Calculated properties

Task: estimate the AM05+U result for the cadmium zinc sulfide CdZn2S3 (P3m1).
Answer: volume 21 Å³/atom

Q: What does LDA give for ordered W0.5Mo0.5STe (P-6m2) (uniaxial strain ∥ [0001]: +0.5%)?
A: The energy relative to the unstrained cell is 0.053 meV/atom and the uniaxial stress, positive in tension is 0.268 GPa.

Experiment gives AgNaO (I-4m2) at ambient pressure a volume of 17.37 Å³/atom (diffraction).
Q: What does PBEsol give for the silver sodium oxide AgNaO (P4/mmm) (P = 2.5 GPa)?
A: The volume is 15 Å³/atom.

Task: estimate the PBE result for the iron cobalt indium antimonide Fe2Co4InSb (R-3m) (remark: without LO-TO splitting).
Answer: highest zone-center phonon 235 cm-1

Task: estimate the PBE result for In2NAs (P3m1).
Answer: density of states within about 0.4 eV of the Fermi level 0.154 states/eV per atom

Task: estimate the MACE-MPA-0 (machine-learned potential) result for the Au-Cu-Sn compound AuCuSn2 (Pnnm).
Answer: volume 22 Å³/atom

Task: estimate the PBE result for the iridium platinum silicide IrPt3Si4 (Pm).
Answer: density 12.24 g/cm³, mean distance to the nearest neighbour 2.425 Å, lattice constant a 5.547 Å, lattice constant b 3.615 Å, lattice constant c 6.020 Å and β of the conventional cell 90.36 °

Q: What does vdW-DF-cx give for WSnTe4 (P3m1)?
A: The calculated band gap is 0.0 eV.

When C (Fd-3m) is measured, the smallest direct gap is 7.02 eV (diamond, single crystal, 295 K, type IIb, optical).
Task: estimate the GW (G0W0 from LDA) result for C (Fd-3m).
Answer: calculated smallest direct gap 7.365 eV

Task: estimate the PBEsol result for the manganese zinc telluride MnZnTe2 (R-3m).
Answer: magnetic moment 0.9 μB/atom

Q: What does PBEsol give for CdZnTe2 (P3m1)?
A: The volume is 31 Å³/atom.

Task: estimate the PBEsol result for Sn6As3I2Cl (C2/m).
Answer: density of states within about 0.4 eV of the Fermi level 0.155 states/eV per atom

Q: What does HSE06@PBE give for zinc aluminate (ZnAl2O4) (Fd-3m) (fixed ZnGa2O4 cell)?
A: The calculated smallest direct gap is 4.797 eV.

Experimentally, GeTe (R3m) has a bulk modulus of 36.7 GPa (resonant ultrasound spectroscopy at room temperature).
Task: estimate the RPBE result for rhombohedral germanium monotelluride.
Answer: bulk modulus 24 GPa

Task: estimate the PBE result for the beryllium zinc oxide Be3ZnO4 (I-42m).
Answer: volume 8 Å³/atom

Task: estimate the LDA result for WMo (Cmme) (+1.6% biaxial strain in the (001) plane).
Answer: calculated band gap 0.0 eV